Computed values

compound; space group; case; method; result; lab value
GeSb₂S₂Te₂; R3m, rhombohedral; point defect Pb_Sb (next to 3 S and 3 Te), substituted fraction x = 1/8; rev-vdW-DF2; "a 4.086 Å; c-axis length 38.67 Å; ⟨dNN⟩ (dopant site, 6-fold coordination) 3.045 Å; relative variation of the volume per atom 0.209 %"; -
K2NiF4-type ZrBa₂S₄; -; -; PBEsol; "a 4.934 Å; c-axis length 15.66 Å; density 4.305 g/cm^3; average nearest-neighbour interatomic distance 2.662 Å; minimum atomic pair distance r_min 2.467 Å"; a = 4.854, c = 15.911 Å (single crystal, 100 K, single-crystal X-ray diffraction)
Al₂ScN₃; P3̄m1, trigonal; -; PBE; "a 3.508 Å; c-axis length 12.67 Å"; -
elemental silicon (Si); -; point defect C_Si, substituted fraction x = 1/54; PBE; "a 5.430 Å; ⟨dNN⟩ (dopant site, 4-fold coordination) 2.042 Å; relative variation of the volume per atom -2.180 %"; -
ordered Ge₀.₂₅Si₀.₇₅O₂; Cmmm, orthorhombic; point defect Al_Si (site 2 of 2), substituted fraction x = 1/6; r²SCAN; "a 6.029 Å; unit-cell edge length b 6.024 Å; c-axis length 5.493 Å; ⟨dNN⟩ (dopant site, 6-fold coordination) 1.866 Å; relative variation of the volume per atom 1.776 %"; -
t-lanthanum orthovanadate; -; point defect N_O, with 4.17% nitrogen; r²SCAN; "a 7.479 Å; c-axis length 6.558 Å; avg. dopant–NN distance 1.780 Å; relative variation of the volume per atom 0.575 %"; -
Co₂YGe₂; I4/mmm, tetragonal; point defect As_Ge, substituted fraction x = 1/10; PBEsol; "a 3.899 Å; c-axis length 10.02 Å; ⟨dNN⟩ (dopant site, 5-fold coordination) 2.349 Å; relative variation of the volume per atom -0.102 %"; -
PtSnSe₄; P3̄m1, trigonal; -; PBE+D3(BJ); "a 3.812 Å; c-axis length 10.74 Å"; -
beta-gallium monosulfide; -; with -2.25% equibiaxial strain applied parallel to (0001); PBE+D3(BJ); "a 3.506 Å; c-axis length 15.60 Å"; unstrained GaS (GaS type, P63/mmc): a = 3.586 Å
PbFCl-type BaFI; -; -; PBE; "a 4.661 Å; c-axis length 8.388 Å; density 5.162 g/cm^3; average nearest-neighbour interatomic distance 3.020 Å; average bond length from Ba to its 4 closest atoms 2.720 Å"; "a = 4.654, c = 7.962 Å (PbFCl type, single crystal, X-ray diffraction); BaFI (P4/nmm): density = 5.45 g/cm³ (Eu-doped)"
chalcopyrite magnesium germanium diphosphide; -; point defect Sb_Mg, substituted fraction x = 1/8; PBE; "a 5.892 Å; c-axis length 10.59 Å; ⟨dNN⟩ (dopant site, 4-fold coordination) 2.704 Å; relative variation of the volume per atom 1.882 %"; -
ordered SnS₁.₂₅Se₀.₇₅; R3m, rhombohedral; point defect Sb_Sn (next to 3 S and 3 Se), with 12.5% antimony; r²SCAN; "a 7.497 Å; c-axis length 18.57 Å; ⟨dNN⟩ (dopant site, 6-fold coordination) 2.697 Å; relative variation of the volume per atom 0.345 %"; -